Within PW91, C1 N1 Zr2 (space group No. 164) (1 + 1 superlattice) is found to have a cell volume per atom of 12.5 A^3/atom.
Within PBEsol, CoAgCu2 (space group I4/mmm) (remark: not the ground state) is found to have a cell volume per atom of 12.5 A^3/atom.
C1 Hf1 N2 Nb1 Zr1 (space group No. 123) (1 + 1 superlattice) was studied in PET-OMat-S (machine-learned potential), where its cell volume per atom equals 11.9 A^3/atom.
ordered InSb0.5As0.5 (space group No. 156) (2 + 2 superlattice) was studied in SevenNet-0 (machine-learned potential), where its cell volume per atom equals 33.0 A^3/atom.
Within MACE-MPA-0 (machine-learned potential), Mg3 S4 Se2 Sn3 (space group No. 10) (1 + 1 superlattice) is found to have a cell volume per atom of 23.4 A^3/atom.
Within PET-MAD-S 1.6 (machine-learned potential), C3 Ge1 (space group No. 115) is found to have a cell volume per atom of 8.6 A^3/atom.
Within PBEsol, Al2 La1 O6 Y1 (space group No. 155) (1 + 1 superlattice) is found to have a cell volume per atom of 10.5 A^3/atom.
Within r²SCAN, WN (space group P63/mmc) is found to have a cell volume per atom of 10.1 A^3/atom. Experimentally, WN (P-6m2) has a volume of 10.23 Å³/atom (diffraction).
Within PBEsol, EuIn2Ge2 (space group P4mm) is found to have a cell volume per atom of 28.0 A^3/atom.
Within PBE, CoNiAsP (space group P3m1) (3 + 3 superlattice) is found to have a cell volume per atom of 13.2 A^3/atom.
wurtzite GaSb was studied in r²SCAN, where its cell volume per atom equals 28.8 A^3/atom.
Within MACE-MPA-0 (machine-learned potential), Cu6PdRhN2 (space group P4/mmm) (1 + 1 superlattice) is found to have a cell volume per atom of 11.6 A^3/atom.
Within PET-OMAD-S+D3(BJ) (machine-learned potential), Mg1 S3 Si1 (space group No. 9) is found to have a cell volume per atom of 20.8 A^3/atom.
ordered Ba0.5Sr0.5CaNCl (space group No. 160) (2 + 2 superlattice) was studied in PBE, where its cell volume per atom equals 22.3 A^3/atom.
Within PBEsol, hexagonal-diamond Ge (space group No. 194) is found to have a cell volume per atom of 23.0 A^3/atom. In the lab, Ge (Fd-3m) shows a volume of 22.64 Å³/atom (298 K, diffraction).
Within PBEsol, AlInGa2Sb4 (space group P2221) (2 + 2 superlattice) is found to have a cell volume per atom of 23.7 A^3/atom.
Cu1 Ni1 Ru4 (space group No. 164) (2 + 2 superlattice) was studied in PBEsol, where its cell volume per atom equals 12.8 A^3/atom.
Within LDA, Al1 In2 P1 Sb2 (space group No. 119) is found to have a cell volume per atom of 29.1 A^3/atom.
fcc Ir was studied in r²SCAN, where its cell volume per atom equals 14.3 A^3/atom. Experiment gives Ir (Fm-3m) a volume of 14.15 Å³/atom (diffraction).
Within MACE-MPA-0 (machine-learned potential), Co1 Cu3 Ni1 Pt1 (space group No. 156) (2 + 2 superlattice) is found to have a cell volume per atom of 12.5 A^3/atom.
Cd2ZnSe2Te (space group Imm2) was studied in SevenNet-0 (machine-learned potential), where its cell volume per atom equals 29.8 A^3/atom.
Within PET-MAD-S 1.6 (machine-learned potential), Nb1 Si2 Ti1 (space group No. 71) is found to have a cell volume per atom of 15.1 A^3/atom.
FeNiB2 (space group P21/c) (2 + 2 superlattice) was studied in PBEsol, where its cell volume per atom equals 7.7 A^3/atom.
Within MACE-MPA-0+D3(BJ) (machine-learned potential), Mg2CdZnSe4 (space group C2/m) is found to have a cell volume per atom of 20.3 A^3/atom.
Within PBEsol, Al1 Ti1 W4 (space group No. 65) (1 + 1 superlattice) is found to have a cell volume per atom of 15.5 A^3/atom.
Within LDA, ordered Hf0.5Zr0.5SeTe (space group No. 12) (2 + 2 superlattice) is found to have a cell volume per atom of 25.6 A^3/atom.
Within GFN1-xTB (tight binding), ordered GaAs0.5P0.5 (space group No. 115) (3 + 3 superlattice) is found to have a cell volume per atom of 23.2 A^3/atom.
Within MACE-MPA-0 (machine-learned potential), α-W is found to have a cell volume per atom of 16.0 A^3/atom. In experiments on it, the volume is 15.85 Å³/atom (diffraction).
Within PBEsol, Hf2 O1 S1 (space group No. 187) is found to have a cell volume per atom of 14.1 A^3/atom.
ordered Ba0.5Sr0.5HfO3 (space group No. 225) was studied in PBEsol, where its cell volume per atom equals 14.1 A^3/atom.
Within r²SCAN, Se8 Sn2 W1 Zr1 (space group No. 12) is found to have a cell volume per atom of 26.7 A^3/atom.
Within vdW-DF-cx, Cd3 S1 Se1 Te1 (space group No. 8) is found to have a cell volume per atom of 29.4 A^3/atom.